| compound | space group | case | functional | remark | result | expt. |
|---|---|---|---|---|---|---|
| MnRu2As | Fm-3m | - | r2SCAN | - | energy of formation -0.2 eV/atom | - |
| WTiSi2 | Imm2 | - | r2SCAN | - | lattice constant a 3.117 Å; lattice constant b 7.828 Å; lattice constant c 4.792 Å; density 8.177 g/cm³; mean distance to the nearest neighbour 2.567 Å | - |
| Ti3Ru2Ir | P4/mmm | - | r2SCAN+SOC | - | volume 15 Å³/atom | - |
| ordered W0.75Mo0.25Ta2 | Immm | under 4 GPa pressure | EAM (force field) | - | volume 17 Å³/atom | - |
| ReSi | P2_13 | - | PBEsol | - | volume 13 Å³/atom | volume = 13.61 Å³/atom (diffraction) |
| Li2ZnSnTe4 | I-42m | - | PBEsol+D3(BJ) | doubtful | mean electron mass 0.22 m_e | - |
| kesterite Cu2ZnSnSe4 | I-4 | under 3 GPa pressure | PBEsol | without LO-TO splitting | top optical phonon 237 cm-1 | Cu2ZnSnSe4 (I-4) at ambient pressure: highest zone-centre phonon = 236 cm⁻¹ (powder, Raman) |
| NbWO4 | Cmmm | - | PBEsol | - | energy of formation -2.3 eV/atom | - |
| BI3 | P6_3/m | under 6 GPa pressure | HSE06+BSE | - | binding energy of the lowest direct exciton 0.414 eV | - |
| NbRu2Pt | P4/mmm | - | HSE06 | without LO-TO splitting | top optical phonon 219 cm-1 | - |
| Hg2Zn3S3Se2 | R3m | - | PBEsol | without LO-TO splitting | top optical phonon 328 cm-1 | - |
| Hf4Cr | I4/m | under 6 GPa pressure | PBEsol | - | density of states within about 0.2 eV of the Fermi level 1.222 states/eV per atom | - |
| RuTiAl | I4mm | - | PBEsol+SOC | - | density of states within about 0.4 eV of the Fermi level 0.815 states/eV per atom; largest spin moment on one atom 0.449 μB; largest orbital moment on one atom, in size 0.009 μB | - |
| Li7TaO6 | R3 | -1.2% axial strain in the [0001] direction | AM05 | - | energy relative to the unstrained cell 0.612 meV/atom; uniaxial stress, positive in tension -1.726 GPa | - |
| Ga6P2AsSb3 | P3m1 | - | PET-MAD-S 1.6 (machine-learned potential) | - | lowest optical phonon at the zone centre (negative if imaginary) 35.22 cm⁻¹ | - |
| Ru4NiPt3P4 | P-43m | - | SevenNet-0 (machine-learned potential) | - | longitudinal speed of sound in a polycrystal 5.272 km/s; transverse speed of sound in a polycrystal 2.074 km/s; elastic Debye temperature 287.4 K | - |
| LiAlTe2 | I4/mcm | - | PBEsol | - | volume 26 Å³/atom | - |
| GeS2 | I-42d | (110) plane strained biaxially by +2.4% | AM05 | - | lowest optical phonon at the zone centre (negative if imaginary) 82.20 cm⁻¹ | - |
| SrMgOTe | P63mc | - | r2SCAN | - | volume 25 Å³/atom | - |
| ordered In0.75Al0.25N | R3m | - | PET-MAD-S 1.6 (machine-learned potential) | - | lowest optical phonon at the zone centre (negative if imaginary) 65.89 cm⁻¹ | - |
| RbGaBr2Cl | P-1 | - | HSE06 | doubtful: it includes the strain energy of another functional's geometry | energy of mixing from RbGaCl3 and RbGaBr3 in the C2/m structure -0.772 meV/atom | - |
| TiSi2C3 | P6_3mc | +3% axial strain in the [0001] direction | PBEsol | without LO-TO splitting | top optical phonon 813 cm-1 | - |
| Y6Mg2AlIn3 | I4mm | - | PBEsol | without LO-TO splitting | top optical phonon 234 cm-1 | - |
| NaAlSe2 | R3m | - | PBEsol | - | hole mass (harmonic mean over directions) 0.547 m_e; shear modulus (Hill average) 26.33 GPa; Young's modulus (Hill average) 67.29 GPa; elastic constant C11 109.2 GPa; elastic constant C12 36.19 GPa | - |
| HfTi3Mo2Pt2 | I4mm | - | LDA | - | calculated band gap 0.0 eV | - |
| Ti3Ru | Immm | +2% biaxial strain in the (001) plane | r2SCAN+SOC | - | density of states within about 0.2 eV of the Fermi level 1.016 states/eV per atom; mean Fermi velocity 2.656 10⁵ m/s | - |
| Sr2CuN2 | I4/mmm | - | PBEsol | without LO-TO splitting | top optical phonon 668 cm-1 | - |
| Zr2GeSi2 | C2/c | - | revTPSS | - | density of states within about 0.2 eV of the Fermi level 0.327 states/eV per atom | - |
| In2B2P3As | P-4m2 | - | PET-OMAD-S (machine-learned potential) | - | elastic constant C44 20.83 GPa; Poisson's ratio (Hill average) 0.383; Vickers hardness (empirical estimate) 3.704 GPa; longitudinal speed of sound in a polycrystal 5.162 km/s; transverse speed of sound in a polycrystal 2.251 km/s; elastic Debye temperature 288.9 K | - |
| alpha-cristobalite SiO2 | P4_12_12 | - | PBEsol | - | shear modulus (Hill average) 39.77 GPa; Young's modulus (Hill average) 61.54 GPa; elastic constant C11 52.45 GPa; elastic constant C12 3.13 GPa; elastic constant C13 -6.96 GPa; elastic constant C33 45.42 GPa | shear modulus = 39.1 GPa (α-cristobalite, 298 K, Voigt-Reuss-Hill average), Young's modulus = 65 GPa (low cristobalite, 296 K), C11 = 59.4 GPa (Brillouin scattering), C12 = 3.8 GPa (single crystal, Brillouin scattering), C13 = -4.4 GPa (single crystal, Brillouin scattering), C33 = 42.4 GPa (Brillouin scattering) |
| MgIn2SnAs4 | I-42m | - | LDA | - | shear modulus (Hill average) 24.80 GPa; Young's modulus (Hill average) 64.88 GPa; elastic constant C11 77.93 GPa; elastic constant C12 45.62 GPa; elastic constant C13 45.60 GPa; elastic constant C33 77.22 GPa | - |
| TaWNiCu | Pmmm | - | HSE06 | - | bulk modulus 227 GPa | - |